Calculated properties

[DD-PBE0] NaSrPbNbO6 [F-43m]: computed E_g (direct) = 3.722 eV
[r²SCAN] Cd5Zn2Se7 [R3m]: computed E_g (direct) = 1.070 eV
[GW (G₀W₀@r2SCAN)] Pb2ZnS2Se [Cmc21], -1.5% biaxial strain in (001), no Poisson relaxation: computed E_g (direct) = 2.043 eV
[LDA] 3R-MoSe2, under uniaxial strain of +1% in the [0001] direction: computed E_g (direct) = 1.558 eV [experiment: unstrained MoSe2 (2H, P63/mmc): smallest direct gap 1.69 eV (single crystal, 77 K, A exciton series limit, E perpendicular to c, exciton absorption series)]
[HSE] Sr12Si3GeO4 [Pm]: computed E_g (direct) = 0.844 eV
[r2SCAN+D3(BJ)] C2H8ClN5O [P-1], under uniaxial strain of -1.5% in the [001] direction: computed E_g (direct) = 4.814 eV
[r2SCAN+D3(BJ)] C16H11IO [P1]: computed E_g (direct) = 2.259 eV
[DD-r2SCANH] C3H9ClSi [P21/m], external pressure of 8 GPa: computed E_g (direct) = 9.319 eV
[HSE] Cd2Mg3S3Se2 [Imm2], +1.6% (010) biaxial strain: computed E_g (direct) = 2.848 eV
[CAM-B3LYP] TeAsI [P21/m], +2.4% biaxial strain in the (100) plane, other dimensions held: computed E_g (direct) = 3.538 eV
[HSE] LaCu2BiO2Se2 [P4mm]: computed E_g (direct) = 1.218 eV, hole eff. mass (directional harmonic avg.) = 1.047 m₀
[HSE] PbCdSnS3 [P3m1]: computed E_g (direct) = 0.933 eV, hole eff. mass (directional harmonic avg.) = 0.457 m₀
[r²SCAN] As2O3 [P63mc], external pressure of 12 GPa: computed E_g (direct) = 1.750 eV [experiment: As2O3 (monoclinic, P21/c) at ambient pressure: band gap 4.0 eV]
[MS2] CuAu-ordered CuInS2 [P-4m2], under uniaxial strain of -1% in the [110] direction: computed E_g (direct) = 0.154 eV [experiment: unstrained CuInS2 (chalcopyrite, I-42d): band gap 1.5 eV]
[r2SCAN+rVV10] C10H4Br2N4S4 [P21/c]: computed E_g (direct) = 1.397 eV
[DD-RSH-CAM] Ga3Se2S [P3m1], +1.5% biaxial strain in (0001), no Poisson relaxation: computed E_g (direct) = 1.855 eV
[HSE] La2SiO5 [C2/c]: computed E_g (direct) = 5.566 eV, hole eff. mass (directional harmonic avg.) = 1.968 m₀
[sX-LDA] Th4N2Sb2SO [C222]: computed E_g (direct) = 0.463 eV, median optical transition energy = 3.018 eV
[DD-r2SCANH] COS [R3m], external pressure of 1.5 GPa: computed E_g (direct) = 8.089 eV
[HSE06@PBE] quartz (SiO2) [P3121]: computed E_g (direct) = 8.092 eV [experiment: SiO2 (P42/mnm): optical gap 8.75 eV (single crystal, 290 K, optical absorption threshold)]
[ωB97X] alpha-PbO [P4/nmm]: computed E_g (direct) = 7.450 eV [experiment: smallest direct gap 2.84 eV (300 K, optical absorption)]
[revPBE0] C2H6Cl5TaTe [Cmc21], +3.6% shear, axes [010] and [001]: computed E_g (direct) = 3.569 eV
[r2SCAN+rVV10] Sc6SeTe8 [P3m1], -1% (0001) biaxial strain: computed E_g (direct) = 1.177 eV
[HSE] Ag3AsO3 [R3c], -0.75% (0001) biaxial strain: computed E_g (direct) = 3.156 eV
[non-SCC DFTB+LJ (tight binding)] Mo3S4 [R-3], +3% shear strain between [11-20] and [0001] (remark: doubtful: it relaxed to a cell whose proportions differ from the given one's by over 8%): computed E_g (direct) = 0.136 eV
[B3PW91] NaHgF3 [R3c]: computed E_g (direct) = 3.526 eV
[HSE06+D3] C8H9NO [P-1]: computed E_g (direct) = 4.587 eV
[HSE03] Hf3ZrS5Se3 [P3m1]: computed E_g (direct) = 1.564 eV
[HSE] Ca2BiTaO6 [Fm-3m]: computed E_g (direct) = 2.931 eV, hole eff. mass (directional harmonic avg.) = 0.338 m₀
[r2SCANh] Y3TaSe7 [Cmcm]: computed E_g (direct) = 1.170 eV
[BLYP] MgAl2GeO6 [R3]: computed E_g (direct) = 4.723 eV
[r²SCAN] CsInSnF6 [P312]: computed E_g (direct) = 4.060 eV